Computed values

## Na₂PbI₄ [No. 65], (001) in-plane biaxial strain of +1.2%
DFT-HSE06 results
theoretical minimum direct energy gap: 3.820 eV

## BaCuSnGe₂ [No. 107]
DFT-r2SCAN results
mass density: 6.643 g/cm3
mean nearest-neighbour (NN) spacing: 2.759 Å
unit cell dimension a: 4.699 Å
c-axis lattice parameter: 10.52 Å
avg. NN distance at the Cu site (5 neighbors): 2.576 Å

## Zr3Pt4Sb4 [I-42m]
PET-OMAD-S (machine-learned potential) results
bulk elastic modulus: 112 GPa

## BaGa₂B₂O₇ [No. 155]
DFT-PBEsol results
CBM effective mass: 0.57 m_e

## Lu₃ScB₈ [No. 191]
PET-OMat-S (machine-learned potential) results
Debye temperature from elastic wave velocities: 670.0 K

## HgTl₂SnBr₄ [No. 12]
SCAN+rVV10 results
remark: doubtful: it includes the strain energy of another functional's geometry
ΔEf: -0.87 eV atom⁻¹

## GaAl₂As₃ [No. 119], (110) in-plane biaxial strain of -2.4%
PET-OMAD-S (machine-learned potential) results
strain energy per atom: 8.580 meV atom⁻¹
⟨σ∥⟩ (tension positive): -2.552 GPa

## diplatinum silicide (Pt₂Si) [No. 129]
r2SCAN+SOC results
volume per atom: 15.0 Å3/atom
measured: Pt2Si (I4/mmm): volume 15.49 Å³/atom (diffraction)